Computed values

Task: estimate the GGA-PBEsol result for antifluorite Rb2Te in Fm-3m.
Answer: effective mass of electrons 0.29 m₀

Q: What does GGA-PBEsol give for Ti in P6/mmm (-0.5% uniaxial strain along [1-100])?
A: The average DOS within approximately ±0.2 eV of the Fermi level is 0.946 states/eV per atom, the average band velocity magnitude at E$_F$ is 2.331 10⁵ m/s, the ħω_p (directional average) is 3.302 eV, the direction-averaged ρλ is 13.72 10⁻¹⁶ Ω m², the total energy per atom referenced to zero strain is 0.228 meV per atom and the uniaxial tensile stress (negative in compression) is -0.825 GPa.
As measured, unstrained Ti (P63/mmc) has a plasma energy of 2.52 eV (Drude fit by eye to infrared optical constants).

Q: What does GGA-PBEsol give for ferroelectric LiNbO3 in R3c (at 4 GPa)?
A: The relative volume variation is -3.145 %.

Task: estimate the BLYP result for BN in F$\bar{4}$3m ((001)-plane biaxial strain: +2%, cell clamped out of plane).
Answer: hole conductivity effective mass (directional harmonic mean) 0.536 m₀, total energy per atom referenced to zero strain 12.69 meV per atom and ⟨σ$_∥$⟩ (tension positive) 16.99 GPa

Task: estimate the PET-OMAD-S+D3(BJ) (machine-learned potential) result for half-Heusler ScNiSb.
Answer: mean atomic volume 17.6 Å³ per atom

Task: estimate the DFT-LDA result for CdCl$_2$ in Pnnm.
Answer: G$_{VRH}$ 13.50 GPa, E$_{VRH}$ 36.80 GPa, ν$_{VRH}$ 0.363, isotropic aggregate V$_P$ 3.808 km s⁻¹ and isotropic aggregate V$_S$ 1.767 km s⁻¹

Task: estimate the r²SCAN result for AlB2N2P in P3m1.
Answer: effective mass of electrons 0.40 m₀

Q: What does GGA-PBEsol give for VW in Pm$\bar{3}$m?
A: The average DOS within approximately ±0.4 eV of the Fermi level is 0.869 states/eV per atom, the G$_{VRH}$ is 70.09 GPa, the E$_{VRH}$ is 193.2 GPa, the maximum phonon frequency at Γ (simulation cell) is 296.7 cm⁻¹, the mixing enthalpy (reference states: V and W, both in space group Im$\bar{3}$m) is -81.71 meV per atom and the ν$_{VRH}$ is 0.379.

Q: What does r2SCAN+D3(BJ) give for sphalerite (ZnS) (ε$_{biax}$ = +0.8% in the (001) plane)?
A: The mean atomic volume is 19.4 Å³ per atom.
Experimentally, unstrained ZnS (F-43m) has a volume of 19.09 Å³/atom (diffraction).

Q: What does rVV10 give for Na in Im-3m (-0.5% biaxial strain in the (110) plane)?
A: The average DOS within approximately ±0.2 eV of the Fermi level is 0.442 states/eV per atom, the average band velocity magnitude at E$_F$ is 10.92 10⁵ m/s, the ħω_p (directional average) is 6.178 eV and the direction-averaged ρλ is 13.55 10⁻¹⁶ Ω m².
Experimentally, unstrained Na (Im-3m) has a plasma energy of 5.91 eV (from optical plasma edge, core polarisation neglected).

Q: What does HSE03 give for sphalerite ZnSe (ε$_{biax}$ = +3% in the (110) plane)?
A: The calculated E$_g$^dir is 1.918 eV.
Experimentally, unstrained ZnSe (F-43m) has a band gap of 2.8 eV (0 K).

Q: What does GGA-PBEsol give for MgSe in Cmc2$_1$?
A: The bulk elastic modulus is 48 GPa.
When MgSe (Fm-3m) is measured, the bulk modulus is 62.8 GPa (powder, energy-dispersive X-ray diffraction under pressure).